Computed values

[LC-ωPBE+SOC] MgPb4Te4Se (C2/m): cell volume per atom = 30.9 A^3/atom
[HSE06] Ga4As2PSb (I-4): cell volume per atom = 23.6 A^3/atom
[r2SCAN+SOC] Nb2WTaC4 (Cm): cell volume per atom = 11.3 A^3/atom
[PBEsol] Sc3Zr (Cmmm): cell volume per atom = 22.9 A^3/atom
[LDA] Mg2Sn2P3As (C2), +0.75% biaxial strain in the (001) plane: cell volume per atom = 25.5 A^3/atom
[r2SCAN] ZnPdP (F-43m): cell volume per atom = 15.7 A^3/atom
[LDA] Ga (R-3m): cell volume per atom = 21.1 A^3/atom; vs experiment: Ga (Cmcm): volume = 18.63 Å³/atom (220 K, diffraction)
[PBEsol] CsScGeBr3Cl3 (P1): cell volume per atom = 35.1 A^3/atom
[PET-OMat-S+D3(BJ) (machine-learned potential)] AlGa2PAs2 (I-4m2): cell volume per atom = 21.9 A^3/atom
[r2SCAN] Pb4Se2TeS (Cm): cell volume per atom = 30.0 A^3/atom
[rMS-RPBEl] Zr5TiN6 (P-3m1): cell volume per atom = 11.7 A^3/atom
[r2SCAN] Mo3AlGa2Sb3 (Fmm2): cell volume per atom = 17.2 A^3/atom
[PBEsol] BSi2Sb (I-42d): cell volume per atom = 18.2 A^3/atom
[MACE-MPA-0 (machine-learned potential)] Ba3Lu4O9 (R3), -2.4% biaxial strain in the (10-10) plane: cell volume per atom = 15.9 A^3/atom; vs experiment: unstrained Ba3Lu4O9 (R3): volume = 16.24 Å³/atom (diffraction)
[r2SCAN] ScAsSe3 (P2_1/m): cell volume per atom = 24.9 A^3/atom
[optB86b-vdW] BaMg2PtSi (I4mm): cell volume per atom = 23.1 A^3/atom
[HSE06] Ni2Ge (P6_3/mmc), -2% biaxial strain in the (0001) plane: cell volume per atom = 11.2 A^3/atom
[r2SCAN+D3(BJ)] ZrPtSTeSe2 (Cm): cell volume per atom = 23.5 A^3/atom
[r2SCAN] InGa5B2Sb8 (R3m), -2% uniaxial strain along [11-20]: cell volume per atom = 26.6 A^3/atom
[PET-OMAD-S (machine-learned potential)] Sr3S2Se (P-3m1): cell volume per atom = 27.6 A^3/atom
[SOGGA] BaRh3Sn2 (P6/mmm): cell volume per atom = 20.3 A^3/atom
[PBEsol] HfNbN2 (P-6m2), 1 + 1 superlattice: cell volume per atom = 10.9 A^3/atom
[optB86b-vdW] SrGaAs (P3m1): cell volume per atom = 25.9 A^3/atom
[WC] YPdGe2 (R-3m): cell volume per atom = 18.8 A^3/atom